[r2SCAN+U+rVV10] andradite (Ca3Fe2Si3O12): average volume per atom = 11 Å^3/atom; vs measured: volume = 10.96 Å³/atom (diffraction)
[HSE06+D3] Cs2HfCl6 (space group Fm-3m): average volume per atom = 30 Å^3/atom